Y2AlIr3 (space group R-3m) was studied in MACE-MPA-0 (machine-learned potential), where its isotropic shear modulus μ (Hill approximation) equals 49.07 GPa, its modulus of elasticity (Hill average) equals 132.4 GPa, its C11 equals 219.0 GPa, its C12 equals 97.07 GPa, its C13 equals 104.8 GPa and its C33 equals 267.8 GPa. iron disilicide (FeSi2) (space group Fm-3m) was studied in TM, where its V/N equals 12.6 Å³ per atom. As measured, FeSi2 (P4/mmm) has a volume of 12.88 Å³/atom (diffraction). MgYSc4 (space group P4/mmm) was studied in HSE06 (remark: doubtful: it includes the strain energy of another functional's geometry), where its formation energy per atom equals 0.03 eV/atom. Within r2SCAN, Co substituting for Ni (next to 8 Ni and 4 Ti) in Ti3Ni13 (space group P-6m2) (1 in 39) is found to have a density of states N(E) averaged over approximately E_F ± 0.4 eV of 0.767 states/eV per atom, a spin polarisation in the vicinity of the Fermi level of -55.34 %, a net spin magnetisation per cell of 11.09 μB and a largest atomic spin magnetic moment of 1.328 μB. Within HSE06, a (100)-oriented CaAl4 surface (space group I4/mmm) (4.3 Å thick) is found to have a calculated band gap of 0.00 eV. A neutral Sc monovacancy (V_Sc) (14-fold site) in Sc4Cu2GaAl (space group R-3m) (relative to the pure elements, supercell of 32 atoms) was studied in optPBE-vdW (remark: doubtful: it includes the strain energy of another functional's geometry), where its E_form equals 2.11 eV. Al2InGaP3Sb (space group Amm2) was studied in vdW-DF3-opt1, where its V/N equals 23.6 Å³ per atom. Ti4Au4Al3In (space group Imm2) was studied in SG4, where its V/N equals 16.5 Å³ per atom. W at the Cr position (W_Cr) in A15 Cr3Ge (1-in-24 replacement) was studied in HSE06, where its density of states N(E) averaged over approximately E_F ± 0.4 eV equals 0.509 states/eV per atom. a (001)-oriented YFeF6 surface (space group Fm-3m) (8.2 Å thick) was studied in PBEsol+DMFT, where its max. long-lived d moment (PM state) equals 4.806 μB and its maximum equal-time d-shell moment equals 4.824 μB. Within PET-OMAD-S (machine-learned potential), ScGa3Al2P6 (space group C222) is found to have an isotropic shear modulus μ (Hill approximation) of 28.71 GPa, a modulus of elasticity (Hill average) of 76.70 GPa, a max. Γ phonon freq. (computed cell) of 414.8 cm^-1, an alloy formation enthalpy from the C222 parent compounds Ga2AlP3 and Sc2AlP3 of 29.69 meV atom⁻¹, a ν_VRH of 0.336 and an aggregate compressional wave velocity V_P of 5.995 km/s. Ge substituting for In in InGa3 (space group P4mm) (1 in 8) was studied in PET-OMat-S (machine-learned potential), where its substitution energy E_sub equals 0.18 eV. Se at the P position (Se_P) (site 1 of 2) in LaYIr2P2O2 (space group P4mm) (1-in-8 replacement) was studied in r2SCAN, where its density of states N(E) averaged over approximately E_F ± 0.4 eV equals 0.215 states/eV per atom. The (10-10) face of manganese monoselenide (MnSe) (space group P63mc) (3.6 Å thick) was studied in PBEsol (remark: not the ground state), where its conduction band minimum below the vacuum level equals 4.03 eV. Within LDA, Ga at the B position (Ga_B) in AlBNP (space group Pmc21) (1-in-8 replacement) (remark: doubtful: it includes the strain energy of another functional's geometry) is found to have a substitution energy E_sub of 0.50 eV. a (001)-oriented MnGa12 surface (space group Im-3) (7.5 Å thick) was studied in PBEsol, where its γ_surf equals 0.76 J m-2.